{"compound": "FeZn₇(1 1 1) surface", "space_group": "Fm-3m", "method": "r²SCAN", "E_surf [J/m²]": 0.80}
{"compound": "Mg₂Re₄Si₅(0 0 1) surface", "space_group": "Ibam", "method": "r²SCAN", "E_surf [J/m²]": 1.68}
{"compound": "Cu6As4S9", "space_group": "P21", "method": "r2SCAN+rVV10", "formation energy [eV atom⁻¹]": -0.27, "experimental value": "Cu6As4S9 (P1): formation enthalpy = -434.7 kJ/mol (298 K, EMF with Cu+ solid electrolyte)"}
{"compound": "LaAuTe", "space_group": "Pnma", "method": "PBEsol", "net magnetic moment μ [μB/atom]": 0.00}
{"compound": "Li2Ba3Zr(PO4)4", "space_group": "P-3", "method": "r²SCAN", "computed bandgap energy [eV]": 4.34}
{"compound": "Ba₂BiCdO₆(1 1 1) surface", "space_group": "Fm-3m", "method": "r²SCAN", "E_surf [J/m²]": 0.43}
{"compound": "K₃TeSeSBr(0 0 1) surface", "space_group": "Pm", "method": "r²SCAN", "remark": "perhaps lowered by a distortion", "E_surf [J/m²]": 0.19}
{"compound": "CdSb₂", "space_group": "I4₁22", "system": "temperature: 600, bands: hse06, carriers: electrons, doping: 19", "method": "strained cells' levels (r2SCAN, without spin-orbit coupling)", "electron deformation potential [eV]": 3.4}
{"compound": "chalcopyrite MgSiN₂", "method": "r²SCAN", "mean atomic volume [Å^3/atom]": 10.6}
{"compound": "KZrBi", "space_group": "P4/nmm", "method": "r²SCAN", "remark": "the magnetic order is undecided", "largest local moment [μ_B]": 0.89, "magnetization [T]": 0.00, "magnitude of the spin polarization at the Fermi level [%]": 0.00, "energy gain of the FM state over the most stable alternative spin configuration [meV per magnetic atom]": -2}
{"compound": "Sc₂PtZn", "space_group": "Fm-3m", "method": "r²SCAN", "density [g cm⁻³]": 8.11, "energy above the convex hull of competing phases [meV per atom]": -1, "atomisation energy per atom [eV atom⁻¹]": 4.69, "density of states at the Fermi level [per eV per atom]": 0.50}
{"compound": "Sc₅Pt₂Au₃PbSn₂Bi₂", "space_group": "Imm2", "method": "r2SCAN's bands fitted to HSE06's (with spin-orbit coupling)", "HSE06+SOC band gap of the bands used [eV]": 0.29}
{"compound": "KCuS₂", "space_group": "C2/c", "method": "r²SCAN", "density [g cm⁻³]": 2.55, "energy above the convex hull of competing phases [meV per atom]": 187, "atomisation energy per atom [eV atom⁻¹]": 3.22}
{"compound": "LiBa4Ge2ON5", "space_group": "P-1", "method": "r²SCAN", "K_0 [GPa]": 69}
{"compound": "CdI", "space_group": "P6₃/mmc", "method": "HSE06+D3", "computed lowest direct bandgap [eV]": 2.64, "density [g cm⁻³]": 5.58, "energy above the convex hull of competing phases [meV per atom]": 87}
{"compound": "Li₄CuZnSi₂", "space_group": "P-6m2", "method": "r²SCAN", "shear modulus G [GPa]": 43, "Young's modulus E [GPa]": 101}